[r2SCAN+U] Nb3MoO8 [Cm] (remark: has imaginary modes; without LO-TO splitting): maximum zone-center phonon frequency (no LO-TO splitting) = 851 1/cm
[r2SCAN meta-GGA] monoclinic InSrF5 [C2/c] (remark: without LO-TO splitting): maximum zone-center phonon frequency (no LO-TO splitting) = 559 1/cm
[r2SCAN+rVV10] TlCl [Cmcm] (remark: without LO-TO splitting): maximum zone-center phonon frequency (no LO-TO splitting) = 112 1/cm
[r2SCAN meta-GGA] tetragonal ordered Hg0.5Zn0.5S [I-42d] (remark: without LO-TO splitting): maximum zone-center phonon frequency (no LO-TO splitting) = 316 1/cm
[r2SCAN+rVV10] BaAg2SnSe2S2 [C2] (remark: without LO-TO splitting): maximum zone-center phonon frequency (no LO-TO splitting) = 344 1/cm
[r2SCAN meta-GGA] orthorhombic ScCuCaTe2Se [Cmcm] (remark: without LO-TO splitting): maximum zone-center phonon frequency (no LO-TO splitting) = 237 1/cm
[r2SCAN meta-GGA] orthorhombic Zr2SrBaO6 [Cmmm] (remark: has imaginary modes; without LO-TO splitting): maximum zone-center phonon frequency (no LO-TO splitting) = 775 1/cm
[r2SCAN meta-GGA] cubic VTi7N8 [Fm-3m] (remark: without LO-TO splitting): maximum zone-center phonon frequency (no LO-TO splitting) = 607 1/cm
[r2SCAN meta-GGA] monoclinic NbCrMnTe4 [Cm] (remark: has imaginary modes; without LO-TO splitting): maximum zone-center phonon frequency (no LO-TO splitting) = 229 1/cm
[r2SCAN+U] orthorhombic VMg2O3 [Immm] (remark: without LO-TO splitting): maximum zone-center phonon frequency (no LO-TO splitting) = 536 1/cm
[r2SCAN+rVV10] NbP2Se6 [P1] (remark: without LO-TO splitting): maximum zone-center phonon frequency (no LO-TO splitting) = 499 1/cm
[r2SCAN meta-GGA] hexagonal RhNd2Si3 [P6/mmm] (remark: without LO-TO splitting): maximum zone-center phonon frequency (no LO-TO splitting) = 425 1/cm
[r2SCAN meta-GGA] tetragonal ordered Zr0.75Ti0.25O2 [I-42m] (remark: without LO-TO splitting): maximum zone-center phonon frequency (no LO-TO splitting) = 747 1/cm
[r2SCAN meta-GGA] Ag3SiF7 [Cm] (remark: without LO-TO splitting): maximum zone-center phonon frequency (no LO-TO splitting) = 726 1/cm
[r2SCAN+rVV10] rhombohedral ordered BaSe0.75S0.25 [R-3m] (remark: without LO-TO splitting): maximum zone-center phonon frequency (no LO-TO splitting) = 217 1/cm
[r2SCAN meta-GGA] trigonal RuScLaO6 [P312] (remark: has imaginary modes; without LO-TO splitting): maximum zone-center phonon frequency (no LO-TO splitting) = 711 1/cm
[r2SCAN meta-GGA] hexagonal GdO3H3 [P63/m] (remark: without LO-TO splitting): maximum zone-center phonon frequency (no LO-TO splitting) = 3796 1/cm; vs observed: GdO3H3 (P63/m): highest zone-centre phonon 3615 cm⁻¹ (nanostructure, FTIR)
[r2SCAN+U] monoclinic VCrLaCaO6 [Pc] (remark: without LO-TO splitting): maximum zone-center phonon frequency (no LO-TO splitting) = 758 1/cm
[r2SCAN meta-GGA] rhombohedral Pd3S2 [R32] (remark: without LO-TO splitting): maximum zone-center phonon frequency (no LO-TO splitting) = 282 1/cm
[r2SCAN+rVV10] Ba3CrS5 [P63/mcm] (remark: has imaginary modes; without LO-TO splitting): maximum zone-center phonon frequency (no LO-TO splitting) = 306 1/cm
[r2SCAN meta-GGA] orthorhombic BaSeO3 [Pnma] (remark: without LO-TO splitting): maximum zone-center phonon frequency (no LO-TO splitting) = 810 1/cm
[r2SCAN meta-GGA] Mn4Al13Si4 [F-43m] (remark: without LO-TO splitting): maximum zone-center phonon frequency (no LO-TO splitting) = 486 1/cm
[r2SCAN+rVV10] orthorhombic AgLaSrSeS2 [Cmcm] (remark: without LO-TO splitting): maximum zone-center phonon frequency (no LO-TO splitting) = 260 1/cm
[r2SCAN meta-GGA] rhombohedral KIn3Cr2O14H6 [R-3m] (remark: without LO-TO splitting): maximum zone-center phonon frequency (no LO-TO splitting) = 3608 1/cm
[r2SCAN meta-GGA] monoclinic SnCuF5 [C2/c] (remark: without LO-TO splitting): maximum zone-center phonon frequency (no LO-TO splitting) = 570 1/cm
[r2SCAN meta-GGA] hexagonal WC (remark: without LO-TO splitting): maximum zone-center phonon frequency (no LO-TO splitting) = 620 1/cm
[r2SCAN meta-GGA] tetragonal ordered Hf0.5Zr0.5C [P4/mmm] (remark: without LO-TO splitting): maximum zone-center phonon frequency (no LO-TO splitting) = 568 1/cm
[r2SCAN meta-GGA] trigonal RhNaRb2H6 [P-3m1] (remark: without LO-TO splitting): maximum zone-center phonon frequency (no LO-TO splitting) = 1826 1/cm
[r2SCAN+rVV10] orthorhombic ordered Mg0.5Cd0.5Te [Amm2] (remark: without LO-TO splitting): maximum zone-center phonon frequency (no LO-TO splitting) = 272 1/cm
[r2SCAN meta-GGA] SrLa2HfO6 [R3] (remark: without LO-TO splitting): maximum zone-center phonon frequency (no LO-TO splitting) = 637 1/cm
[r2SCAN+rVV10] AlAsO3 [R-3] (remark: without LO-TO splitting): maximum zone-center phonon frequency (no LO-TO splitting) = 811 1/cm
[r2SCAN meta-GGA] DyNbO4 [C2/c] (remark: without LO-TO splitting): maximum zone-center phonon frequency (no LO-TO splitting) = 813 1/cm